DFT results

B20 ruthenium monosilicide (+3% uniaxial strain along [111], other dimensions held) was studied in WC, where its computed minimum vertical band gap equals 0.273 eV. Experiment gives unstrained RuSi (P213) a band gap of 0.26 eV (electrical transport).

α-trisilicon tetranitride (-2.4% biaxial strain in the (0001) plane, other dimensions held) was studied in PBE+D3(BJ), where its computed minimum vertical band gap equals 5.062 eV. Experimentally, unstrained Si3N4 (P31c) has an optical gap of 5.6 eV (powder, diffuse reflectance edge).

Within PBEsol, Rb2TeI6 [Fm-3m] (on the lattice of Cs2TeI6) is found to have a computed minimum vertical band gap of 1.524 eV.

Within PBE0@PBE, SrCaZr2O6 [Imm2] is found to have a computed minimum vertical band gap of 6.434 eV.

Within PBE, SrFCl [F-43m, no. 216] is found to have a computed minimum vertical band gap of 5.885 eV.

Within HSE06@PBE, PbZnS2 [P6_3mc, no. 186] is found to have a computed minimum vertical band gap of 2.308 eV.

Within RPBE+D3, a sheet of BiSb3Te6 is found to have a computed minimum vertical band gap of 1.018 eV.

Within HSEsol, Pb2ScVO6 [Amm2, no. 38] is found to have a computed minimum vertical band gap of 3.236 eV.